DFT results

Co3TiO8 (Immm)
functional: r²SCAN
volume: 9.1 Å³/atom

Cu₄B₉Se₉ (P-1)
functional: r²SCAN
magnetic moment: 0.00 μB/atom

LiNiPdSb (lithium nickel palladium antimonide) (P4/nmm), (112) slab, ISPIN = 1
functional: PBEsol
work function: 4.16 eV

Ti₃Ag₃C₂ (titanium silver carbide) (R-3m)
functional: r²SCAN
phonon-limited resistivity at 300 K along the best direction: 13.66 μΩ cm
ratio of the highest to the lowest resistivity by direction: 2.35
phonon-limited resistivity at 77 K by Ziman's formula in r2SCAN: 2.16 μΩ cm
rise of the phonon-limited resistivity with temperature at 300 K in r2SCAN: 0.420 % per K
Drude lifetime of the electrons at 300 K in r2SCAN: 26.9 fs
plasma energy in r2SCAN: 3.28 eV

Bi₂Ti₄O₁₁ (bismuth titanium oxide) (C2/c)
functional: r²SCAN
magnetic moment: 0.00 μB/atom

HfBa₂Te₂Se₂ (Pbam)
functional: r2SCAN+rVV10
magnetic moment: 0.00 μB/atom

SnAs (C2/m)
functional: r²SCAN
volume: 29.1 Å³/atom

A15 SnNb₃ (Pm-3n)
functional: r²SCAN
density: 8.84 g/cm³
energy above competing phases: -69 meV/atom
cohesive energy: 5.87 eV/atom
states at Fermi level: 1.38 per eV per atom
expt.: density = 8.95 g/cm³ (Cr3Si type)

NbO₂ (niobium oxide) (P2₁/c)
functional: r²SCAN
volume: 11.7 Å³/atom
expt.: NbO2 (I41/a): volume = 11.59 Å³/atom (diffraction)

CsGe7P15 (R3m)
functional: HSE06
calculated least direct gap: 1.51 eV

NaFeS2 (Pna21), temperature: 300
functional: HSE06
share of the heat-carrying phonons' scattering that is by four-phonon collisions at 300 K by the Boltzmann equation in HSE06: 21.0 %
free path beyond which half of the heat is carried at 300 K by the Boltzmann equation in HSE06: 28.9 nm

MnSnN₂ (manganese tin nitride) (Pna2₁)
functional: r2SCAN+rVV10
density: 6.02 g/cm³
energy above competing phases: 114 meV/atom
cohesive energy: 4.36 eV/atom

TiCuGdLaO₆ (Pc)
functional: r2SCAN+U
remark: without LO-TO splitting
highest zone-center phonon: 745 cm-1

Li₅Ti₈O₁₆ (lithium titanium oxide) (P1)
functional: r²SCAN
magnetic moment: 0.00 μB/atom

W₆O₁₅N (Pm), substrate: Si(001)
functional: r²SCAN
strain at the best simple match to Si(001): 1.6 %
smallest cell that fits Si(001) within 2%: 30 Å²

HfPd2Ag3 (P4/mmm)
functional: PBEsol
formation energy: -0.37 eV/atom

TiNb₆MoC₈ (titanium niobium molybdenum carbide) (Fm-3m)
functional: r²SCAN
bulk modulus: 311 GPa

LiHg₂InS₄ (lithium mercury indium sulfide) (I-42m)
functional: HSE06
calculated band gap: 1.77 eV

B₂AsP (Pmn2₁)
functional: r²SCAN
magnetic moment: 0.00 μB/atom

NdClF₂ (R-3m)
functional: rev-vdW-DF2
formation energy: -3.67 eV/atom

V₁₁ReSi₄ (vanadium rhenium silicide) (P-42m)
functional: r²SCAN
shear modulus: 102 GPa
Young's modulus: 265 GPa

Ca₂LaTaO₆ (calcium lanthanum tantalum oxide) (P2₁), (11-2) slab
functional: r²SCAN
surface energy: 1.23 J/m2

intermetallic MnCo₂Ga₃ (P4/mmm)
functional: r²SCAN
shear modulus: 64 GPa
Young's modulus: 164 GPa

Sn17Te7S24Cl20 (P1)
functional: r2SCAN+rVV10
volume: 28.6 Å³/atom

Cs₃MnO₃ (cesium manganese oxide) (P-1)
functional: r2SCAN+U
formation energy: -1.65 eV/atom

Be₁₀Si₃O₁₆ (P-4)
functional: r²SCAN
calculated band gap: 7.23 eV

MgNaBr₂Cl (Pnma), (010) slab
functional: r²SCAN
surface energy: 0.22 J/m2

Ni₂B (nickel boride) (Fddd)
functional: r²SCAN
density: 8.31 g/cm³
energy above competing phases: 24 meV/atom
cohesive energy: 5.43 eV/atom
states at Fermi level: 0.62 per eV per atom
expt.: Ni2B (I4/mcm): density = 8.03 g/cm³ (X-ray)

perovskite NiCaH₃, (210) slab, ISPIN = 1
functional: r²SCAN
surface energy: 1.15 J/m2

ZrTi5C3 (C2/m)
functional: r²SCAN
volume: 13.8 Å³/atom

intermetallic TcRh (Pmma), spin-orbit: if heavy
functional: linear response in r2SCAN
electron-phonon coupling λ: 0.35

Ni₇GeO₁₂ (P1)
functional: r2SCAN+U
bulk modulus: 214 GPa